First-principles data

When 1T'-MoTe2 (+1% [010] uniaxial strain) is calculated with r2SCAN+D3(BJ), the mean atomic volume is 26 Å^3/atom. In experiments on unstrained MoTe2 (P63/mmc), the volume is 24.96 Å³/atom (diffraction). We ran EAM (force field) on TiNiCu2Al8 (P422) (under biaxial strain of +1.2% in the (110) plane) and found that its mean atomic volume is 17 Å^3/atom.